crystal & symmetry & system & experiment & theory & volume [Å3/atom] \\
\hline
MgZrOs₂C₄ & #99 & -1% (110) biaxial strain & - & CHGNet 0.3.0 (machine-learned potential) & 12.1 \\
PbF4 & I4/mmm & - & volume 14.48 Å³/atom (diffraction) & DFT-LDA & 13.2 \\
SrCo2 & Fd-3m & - & - & DFT-LDA & 15.4 \\
vacancy-ordered double perovskite caesium hafnium iodide & - & +3% (110) biaxial strain & unstrained Cs2HfI6 (Fm-3m): volume 43.46 Å³/atom (diffraction) & DFT (PBEsol) & 44.5 \\
CoNiTe₂ & #164 & at a pressure of 5 GPa & - & CHGNet 0.3.0 (machine-learned potential) & 17.3 \\
IrNi3Ge2Si2 & Pm & at 3 GPa & - & DFT-LDA & 12.7 \\
Ba₂ZrSnO₆ & #123 & +1.2% (110) biaxial strain & - & rigid-ion Morse (force field) & 14.7 \\
β-germanium(IV) nitride & #176 & +3% (0001) biaxial strain & - & r2SCAN meta-GGA & 12.9 \\
Ba₂ZrTiO₆ & #99 & - & - & DFT-LDA & 13.4 \\
Si₅Ge₇ & #8 & at a pressure of 3 GPa & - & PET-OMAD-S (machine-learned potential) & 20.7 \\
In₄AsN₃ & #215 & +1.5% uniaxial deformation along [111] & - & DFT (PBE) & 19.0 \\
cuprite copper(I) oxide & - & - & volume 12.97 Å³/atom (diffraction) & rSCAN & 12.9 \\
indium monosulfide (InS) & #12 & at a pressure of 1.5 GPa & InS (Pnnm) at ambient pressure: volume 23.29 Å³/atom (diffraction) & DFT-LDA & 20.8 \\
AuO2F6 & P-1 & at 2 GPa & AuO2F6 (P-1) at ambient pressure: volume 13.27 Å³/atom (diffraction) & optB88-vdW & 11.9 \\
Nb2HfCN2 & I4/mmm & - & - & DFT (PBE) & 11.3 \\
ZrWAl₆ & #12 & +2% (001) biaxial strain & - & DFT (PBEsol) & 16.3 \\